crystal  symmetry  case  functional  remark  result  lab value
BaCd  Pm-3m  -  BLYP  -  density of states within about 0.2 eV of the Fermi level 0.724 states/eV per atom; mean Fermi velocity 6.273 10⁵ m/s; Drude plasma energy (mean over directions) 4.510 eV; resistivity times mean free path, ρλ (mean over directions) 16.51 10⁻¹⁶ Ω m²  -
InAl  Fd$\bar{3}$m  -  GGA-PBEsol  -  density of states within about 0.2 eV of the Fermi level 0.476 states/eV per atom  -
TaMoN$_{2}$  P6$_{3}$/mmc  -  GGA-PBE  -  density of states within about 0.2 eV of the Fermi level 0.272 states/eV per atom  -
TiTaNbAl5  P4/mmm  -  r2SCAN+SOC  -  density of states within about 0.2 eV of the Fermi level 0.322 states/eV per atom  -
TiTaB$_{2}$  P4/mmm  -  GGA-PBE  -  density of states within about 0.2 eV of the Fermi level 0.334 states/eV per atom; mean Fermi velocity 7.107 10⁵ m/s  -
Cu3Au-type ScPt$_{3}$  -  -  GGA-PBE  -  density of states within about 0.2 eV of the Fermi level 0.697 states/eV per atom; mean Fermi velocity 3.804 10⁵ m/s  -
B2 YZn  Pm-3m  +1.5% uniaxial strain along [001]  r²SCAN  -  density of states within about 0.2 eV of the Fermi level 0.912 states/eV per atom; mean Fermi velocity 3.740 10⁵ m/s; Drude plasma energy (mean over directions) 4.435 eV; Drude plasma energy (in the basal plane) 4.399 eV; Drude plasma energy (along c) 4.508 eV; resistivity times mean free path, ρλ (mean over directions) 11.63 10⁻¹⁶ Ω m²  -
Mo3Al5  P4/mmm  on the lattice of Nb3Al5  PW91  -  density of states within about 0.2 eV of the Fermi level 0.898 states/eV per atom  -
fcc Ca  Fm-3m  at 1.5 GPa  LDA  doubtful: the average over energy may be far from the value at the Fermi level itself, and can even change the other way  density of states within about 0.2 eV of the Fermi level 1.139 states/eV per atom  -
PdTe  P63/mmc  on the lattice of ScTe  AM05  -  density of states within about 0.2 eV of the Fermi level 0.628 states/eV per atom  -
Hf2ZrC2N  P-3m1  on the lattice of Hf2TaC2N  GGA-PBE  -  density of states within about 0.2 eV of the Fermi level 0.163 states/eV per atom  -
zincblende tantalum(III) nitride  -  -  GGA-PBEsol  -  density of states within about 0.2 eV of the Fermi level 0.647 states/eV per atom; mean Fermi velocity 4.094 10⁵ m/s; Drude plasma energy (mean over directions) 5.050 eV; resistivity times mean free path, ρλ (mean over directions) 8.799 10⁻¹⁶ Ω m²; energy relative to the WC type structure 546.5 meV/atom  -
alpha-Ti  P63/mmc  -  LDA  -  density of states within about 0.2 eV of the Fermi level 1.110 states/eV per atom; mean Fermi velocity 2.492 10⁵ m/s; Drude plasma energy (mean over directions) 3.941 eV; Drude plasma energy (in the basal plane) 3.915 eV; Drude plasma energy (along c) 3.990 eV; resistivity times mean free path, ρλ (mean over directions) 11.28 10⁻¹⁶ Ω m²  plasma energy = 2.52 eV (Drude fit by eye to infrared optical constants)
beta-brass (CuZn)  Pm-3m  -  PBE+D3  -  density of states within about 0.2 eV of the Fermi level 0.244 states/eV per atom; mean Fermi velocity 13.58 10⁵ m/s  -
NbMo3  Cmmm  -  AM05  -  density of states within about 0.2 eV of the Fermi level 0.497 states/eV per atom; mean Fermi velocity 7.181 10⁵ m/s  -
Ba  Im-3m  +2.4% uniaxial strain along [111], other dimensions held  r²SCAN  -  density of states within about 0.2 eV of the Fermi level 1.261 states/eV per atom; mean Fermi velocity 3.782 10⁵ m/s; Drude plasma energy (mean over directions) 2.800 eV; Drude plasma energy (in the basal plane) 2.757 eV; Drude plasma energy (along c) 2.886 eV; resistivity times mean free path, ρλ (mean over directions) 26.67 10⁻¹⁶ Ω m²  -
InB$_{2}$P$_{2}$As  P3m1  -  revPBE+D3(BJ)  -  density of states within about 0.2 eV of the Fermi level 0.252 states/eV per atom  -
Y2C  R-3m  -  GGA-PBE  -  density of states within about 0.2 eV of the Fermi level 0.912 states/eV per atom; mean Fermi velocity 2.187 10⁵ m/s  -
A15 V$_{3}$Au  -  -  GGA-PBE  -  density of states within about 0.2 eV of the Fermi level 1.752 states/eV per atom  -
BaAl$_{4}$  I4/mmm  -  LDA  -  density of states within about 0.2 eV of the Fermi level 0.268 states/eV per atom  -
Cr3Si-type Ti$_{3}$Pt  -  -  r²SCAN  -  density of states within about 0.2 eV of the Fermi level 1.111 states/eV per atom  -
Ba$_{3}$Al$_{2}$Si$_{2}$  Immm  -  r²SCAN  -  density of states within about 0.2 eV of the Fermi level 0.408 states/eV per atom  -
VNbCP  R3m  -  PW91  -  density of states within about 0.2 eV of the Fermi level 0.577 states/eV per atom; mean Fermi velocity 3.500 10⁵ m/s  -
TaCoCuAl  P4mm  -  PW91  -  density of states within about 0.2 eV of the Fermi level 0.608 states/eV per atom; mean Fermi velocity 3.632 10⁵ m/s; Drude plasma energy (mean over directions) 4.592 eV; Drude plasma energy (in the basal plane) 5.205 eV; Drude plasma energy (along c) 3.013 eV; resistivity times mean free path, ρλ (mean over directions) 11.57 10⁻¹⁶ Ω m²  -